compound, space group, case, method, remark, result, observed
PdPtRu2Si8, R3m, external pressure of 6 GPa, PBEsol, "doubtful: the average over energy may be far from the value at the Fermi level itself, and can even change the other way", density of states within about 0.4 eV of the Fermi energy 0.335 states/eV per atom, -
LuCu2Si2, I4/mmm, on the lattice of CaCu2Si2, PBEsol, -, theoretical E_gap 0.0 eV, "unstrained LuCu2Si2 (I4/mmm): band gap = 0 eV (a metal, no gap)"
AgCuAl, P3m1, at 6 GPa, LDA (VWN), -, density of states within about 0.2 eV of the Fermi energy 0.299 states/eV per atom; average band velocity magnitude at EF 9.277 10⁵ m/s, -
Fe4SrKAs4, C2/m, under uniaxial strain of +0.5% in the [001] direction, PBEsol, -, density of states within about 0.2 eV of the Fermi energy 0.802 states/eV per atom, -
ordered YAlGe0.5Si0.5, Amm2, -, PBEsol, -, volume 19 Å³/atom, -
CoC2N2S2, -, "two-dimensional structure, under an in-plane biaxial strain of +3%", rSCAN, -, E_vac − EF 5.0 eV, -
PbSi2C3, Imm2, under uniaxial strain of +2.4% in the [010] direction, PBEsol+D3(BJ), -, E_strain 7.377 meV atom⁻¹; uniaxial stress σ (positive in tension) 7.908 GPa, -
TiSi, Cmmm, -0.8% biaxial strain in the (010) plane, PBEsol, -, lowest zone-centre optic mode frequency (negative when imaginary) 142.9 cm⁻¹, -
Bi6SSe4Te4, -, two-dimensional structure, r²SCAN, doubtful, mh* (harmonic average over directions) 0.386 m0, -
Cd6S3Se2Te, Cm, under uniaxial strain of -1.5% in the [001] direction, HSE06@PBE, -, theoretical smallest valence-to-conduction band gap at the same k-point 1.335 eV, -
NbPI, P-6m2, -, LDA, -, volume 21 Å³/atom, -
CrTiN2, P4/mmm, +2.4% (110) biaxial strain, optB86b-vdW, -, magnetization M 0.6 μB per atom, -
ordered Sn0.375Ge0.625S0.5Se0.5, -, "two-dimensional structure, under an in-plane biaxial strain of +1%", LDA, -, effective mass of electrons 0.18 m0, -
ordered Si0.5Ge0.25Sn0.25, Pm, -, r²SCAN, -, lowest zone-centre optic mode frequency (negative when imaginary) 46.78 cm⁻¹, -
Cd2Cs5As3, I4/mmm, -, r²SCAN, -, unit-cell edge length a 5.308 Å; c-axis lattice parameter 25.88 Å; ρ 5.074 g cm⁻³; average nearest-neighbor distance 3.378 Å, -
MgB2ZrO6, R-3, -, PET-OMat-S (machine-learned potential), -, volume 10 Å³/atom, -
Ti2MoHfO8, C222, -, LDA, -, theoretical E_gap 0.0 eV, -
Ge2NbAsTe5, P3m1, -, optB88-vdW, -, E_form -0.1 eV atom⁻¹, -
Hf2ZrS6, C2/m, -0.5% biaxial strain in the (001) plane, PET-OMAD-S+D3(BJ) (machine-learned potential), -, E_strain 0.538 meV atom⁻¹; direction-averaged in-plane stress σip (positive for tension) -0.821 GPa, -
4H-SiC, -, under uniaxial strain of -0.5% in the [0001] direction, Vashishta (force field), -, volume 10 Å³/atom, unstrained SiC (R3m): volume = 10.33 Å³/atom (diffraction)
alpha-quartz SiO2, P3221, -, PBEsol, -, E_form -2.9 eV atom⁻¹, "formation enthalpy = -910.6 kJ/mol (298.15 K, CODATA key value)"
Fe3Si, P63/mmc, -, optB86b-vdW, -, density of states within about 0.2 eV of the Fermi energy 1.187 states/eV per atom; spin polarisation of the electronic states near the Fermi level -0.30 %; maximum site-projected spin moment 1.551 Bohr magnetons, Fe3Si (Fm-3m): ordered moment = 1.2 μB (for Fe)
SiGe, Pm, +1% biaxial strain in the (001) plane, GFN1-xTB (tight binding), doubtful: the gap is so narrow that the bands may be crossed or inverted, theoretical E_gap 0.1 eV, "Si0.5Ge0.5 (alloy, amorphous): optical gap = 1.45 eV (film, hydrogenated a-Si,Ge:H, about 50 at.% Ge, glow discharge, Tauc plot)"
AlScLaN3, I4mm, -, PET-OMat-S (machine-learned potential), -, lowest zone-centre optic mode frequency (negative when imaginary) -218.3 cm⁻¹, -